With r2SCAN+rVV10, we obtain for LiAl2Se3I in Cm a density of 3.86 g/cm³, an energy above competing phases of 30 meV/atom and a cohesive energy of 3.74 eV/atom. With DFT-PBEsol, we obtain for Hf2SiAsTe2 in P-4m2 a resistivity at 300 K of a square wire 8 nm wide of 27.0 μΩ cm. With DFT-r2SCAN, we obtain for Li2InSn2 in I4/mmm a width of the hyperbolic range of photon energy of 0.00 eV, a chroma C* of 4, a lightness L* of 95, a redness a* of 0.00, a yellowness b* of 4 and a least plasma energy over polarisations of 5.89 eV. With DFT-PBEsol, we obtain for NaIrH3 in Pm-3m a phonon-limited resistivity at 300 K along the best direction of 1.34 μΩ cm, a ratio of the highest to the lowest resistivity by direction of 1.00, a phonon-limited resistivity at 77 K by Ziman's formula of 0.10 μΩ cm, a rise of the phonon-limited resistivity with temperature at 300 K of 0.67 % per K, a Drude lifetime of the electrons at 300 K of 80.5 fs and a plasma energy in PBEsol of 6.74 eV. With DFT-HSE06, we obtain for RbLaS2 in R-3m a theoretical least direct gap of 3.74 eV. With r2SCAN+rVV10, we obtain for BaGa2Te4 in I-4 a density of 5.17 g/cm³, an energy above competing phases of 62 meV/atom and a cohesive energy of 3.48 eV/atom. With DFT-r2SCAN, we obtain for ZrGeTe in P4/nmm an energy of formation of -0.89 eV/atom. Calculations on MgWO4 in C2/m with DFT-r2SCAN yield a net moment of 0.00 μB/atom. With r2SCAN, from the optical spectrum, we obtain for SrCuSi in P-6m2 a plasma energy of the free electrons of 4.91 eV. Calculations on Ba4OBr3Cl3 in P63mc with r2SCAN+rVV10 yield a density of 4.44 g/cm³, an energy above competing phases of 8 meV/atom and a cohesive energy of 4.69 eV/atom. With r2SCAN+rVV10, we obtain for CaCd2Ge2 in I4/mmm a density of 6.05 g/cm³, a cohesive energy of 2.89 eV/atom and a states at Fermi level of 0.374 per eV per atom. Calculations on ordered Ba0.5Sr0.5O in R-3m with DD-r2SCANH with spin-orbit coupling yield an excess of the least direct gap over the band gap by DD-r2SCANH of 0.00 eV. With DFT-r2SCAN, we obtain for CsCo2P2 in I4/mmm a density of 5.24 g/cm³, a cohesive energy of 3.95 eV/atom and a states at Fermi level of 0.376 per eV per atom. With anisotropic Eliashberg theory in r2SCAN, we obtain for Li2ZnSi in P63/mmc a superconducting temperature by anisotropic Eliashberg theory in r2SCAN of 0.0 K. Calculations on K2Sr2N in R-3m with r2SCAN+rVV10 yield an energy of formation of -0.35 eV/atom. With DFT-r2SCAN, we obtain for RbNb(PO4)2 in R-3 a density of 3.28 g/cm³, an energy above competing phases of 6 meV/atom and a cohesive energy of 5.66 eV/atom. With DFT-HSE06, we obtain for NaBeBN2 in Fmmm a theoretical least direct gap of 4.63 eV. With r2SCAN+rVV10, we obtain for BaPdPb in P213 a volume of 31.5 Å³/atom. With r2SCAN+rVV10, we obtain for Cs2PoSe3 in Cm an energy of formation of -0.86 eV/atom. When CsLa2CuSe4 (Cmcm) is measured, the volume is 29.83 Å³/atom (diffraction). With DFT-r2SCAN, we obtain for CsLa2CuSe4 in Cmcm a volume of 30.4 Å³/atom. Calculations on ScZr3Ni2 in Fmm2 with DFT-PBEsol yield an energy of formation of -0.32 eV/atom. With r2SCAN+rVV10, we obtain for Bi2MgI2 in R-3m a theoretical band gap of 0.82 eV. With DFT-r2SCAN, we obtain for CaY3 in Pm-3m a largest atomic moment of 0.47 μB, a magnetisation of 0.00 T, a size of the spin polarisation at Fermi level of 0.0 % and a lead of parallel spins over the best other order of -4 meV per magnetic atom. With DFT-r2SCAN, we obtain for half-Heusler LuNiSb in F-43m a density of 9.79 g/cm³, an energy above competing phases of -149 meV/atom and a cohesive energy of 4.80 eV/atom.